Calculated properties

ZnO [F-43m] ([110] axis strained uniaxially by +2.4%) was studied in MACE-MPA-0 (machine-learned potential), where its strain energy equals 2.470 meV atom⁻¹ and its axial stress under uniaxial loading (tensile positive) equals 2.626 GPa. Within GGA-PBEsol, defect chalcopyrite CdGa2Se4 [I-4] is found to have a lowest zone-centre optic mode frequency (negative when imaginary) of 63.57 cm⁻¹, a lattice thermal conductivity at 300 K, averaged over x, y and z of 4.495 W/(m·K), an in-plane (⊥ c) lattice thermal conductivity at 300 K of 4.182 W/(m·K), a lattice thermal conductivity κL along c at 300 K of 5.121 W/(m·K) and an orientation-averaged phonon thermal conductivity at 300 K for isotopically pure material of 4.582 W/(m·K). Experiment gives unstrained Ti (P63/mmc) a volume of 17.66 Å³/atom (diffraction). Within r²SCAN, alpha-Ti [P63/mmc] (+1.5% biaxial strain in the (0001) plane) is found to have a volume of 17.6 Å^3/atom. delafossite CuRhO2 [R-3m] (-0.8% (0001) biaxial strain) was studied in revTPSS, where its theoretical minimum vertical band gap equals 1.147 eV. In experiments on CuGaO2 (R-3m), a = 2.977, c = 17.171 Å (delafossite) and the density is 6.034 g/cm³ (X-ray). delafossite CuGaO2 was studied in r²SCAN, where its length of lattice vector a equals 2.974 Å, its lattice constant c equals 17.19 Å, its crystal density equals 6.251 g/cm^3 and its average nearest-neighbor distance ⟨dNN⟩ equals 1.890 Å. Within PET-OMAD-S (machine-learned potential), Al2PN [P-4m2] is found to have a C44 of 78.44 GPa, a Poisson's ratio νH in the Hill approximation of 0.272, a Vickers hardness (empirical model) of 9.985 GPa, a polycrystalline longitudinal elastic wave velocity vl of 8.715 km/s, a polycrystalline transverse sound velocity of 4.878 km/s and a Debye temperature from elastic wave velocities of 658.7 K. Experiment gives unstrained GaSb (zinc blende, F-43m) a band gap of 0.72 eV (300 K, optical absorption). Within PBE0, GaSb ([111] axis strained uniaxially by +1.5%) is found to have a theoretical bandgap energy of 1.41 eV. Within PET-OMAD-S (machine-learned potential), HfAg2In [Fm-3m] (remark: without LO-TO splitting) is found to have a highest phonon wavenumber at q = 0 (without LO–TO splitting) of 141 cm⁻¹. antifluorite Li2Se (+1.5% (001) biaxial strain) was studied in PBE+SOC, where its conduction-band effective mass equals 0.49 m_0. Within GGA-PBE, AlB2-type NbB2 [P6/mmm] is found to have a density of states within about 0.2 eV of the Fermi energy of 0.348 states/eV per atom, a Fermi velocity averaged over the Fermi surface of 7.993 10⁵ m/s, an orientationally averaged unscreened plasma frequency of 8.261 eV, a basal-plane Drude plasma energy ħω_p of 8.151 eV, a c-axis unscreened plasma energy of 8.477 eV and a product of resistivity and electron mean free path, averaged over directions of 6.171 10⁻¹⁶ Ω m². In experiments on unstrained BAs (F-43m), the smallest direct gap is 4.12 eV (298 K, ellipsometry). Within GW (G₀W₀@PBE), c-BAs (+1.5% (001) biaxial strain) is found to have a theoretical minimum vertical band gap of 3.817 eV. Within GGA-PBEsol, rutile SnO2 [P4_2/mnm] (under biaxial strain of -3% in the (001) plane, other dimensions fixed) is found to have a lowest zone-centre optic mode frequency (negative when imaginary) of -33.72 cm⁻¹. RbBiS2 [R-3m] was studied in PET-OMAD-S (machine-learned potential), where its formation energy from the elements equals -0.82 eV atom⁻¹. Within GLLB-SC, cubic BN (-3% (110) biaxial strain) is found to have a harmonic mean of the directional hole effective masses of 0.592 m_0. AlN (-1% (0001) biaxial strain) was studied in LDA, where its harmonic mean of the directional hole effective masses equals 0.695 m_0, its strain energy equals 3.194 meV atom⁻¹ and its mean in-plane stress (negative in compression) equals -4.917 GPa. Within GGA-PBEsol, HfPdSi [Pnma] is found to have a formation energy from the elements of -1.03 eV atom⁻¹. Within GFN1-xTB (tight binding), 2H-SiC [P6_3mc] (+1.5% (10-10) biaxial strain) is found to have a strain energy of 7.123 meV atom⁻¹ and a mean in-plane stress (negative in compression) of 6.619 GPa. Within LAK, TaTiNbN3 [I4mm] is found to have a density of states within about 0.2 eV of the Fermi energy of 0.427 states/eV per atom. In experiments on Ag (Fm-3m) at ambient pressure, the resistivity is 1.62 μΩ cm (bulk) and the electron–phonon coupling constant is 0.1 (empirical, from tunnelling, Tc and specific heat). In experiments on Ag (cubic, Fm-3m) at ambient pressure, the resistivity is 1.59 μΩ cm (293 K). Within r²SCAN, hcp Ag (at 1.5 GPa) is found to have a phonon resistivity ρph perpendicular to c at T = 300 K of 1.804 uOhm cm, a phonon-limited resistivity along the c axis at 300 K of 1.837 uOhm cm, an electron-phonon coupling strength λ of 0.141 and an electronic MFP λe (T = 300 K) of 48.11 nm. In experiments on KBiS2 (alloy, Fm-3m), the band gap is 1.23 eV (diffuse reflectance). Within GW (G₀W₀@PBEsol), α-NaFeO2-type KBiS2 is found to have a theoretical minimum vertical band gap of 2.529 eV. Within GGA-PBEsol, BaZn [R-3m] is found to have a volume of 31.9 Å^3/atom. In the lab, InGaP2 (partially ordered, R3m) shows an electron mass of 0.08 m_e (film, from linear shift of interface free-electron to acceptor line in GaAs/InGaP2 heterostructure, magneto-photoluminescence). Within GGA-PBEsol, CuPt-ordered InGaP2 [R3m] is found to have a conduction-band effective mass of 0.08 m_0. In experiments on AlSb (F-43m), the band gap is 1.6 eV (zincblende, 0 K). AlSb [F-43m] was studied in GW (G₀W₀@PBE), where its theoretical bandgap energy equals 1.64 eV. Within PET-OMAD-S (machine-learned potential), CaPb3 [Pm-3m] (remark: doubtful: the cell and its end members may not have kept one structure) is found to have an alloy formation energy referenced to the Fm-3m phases of calcium and lead of -368.5 meV atom⁻¹.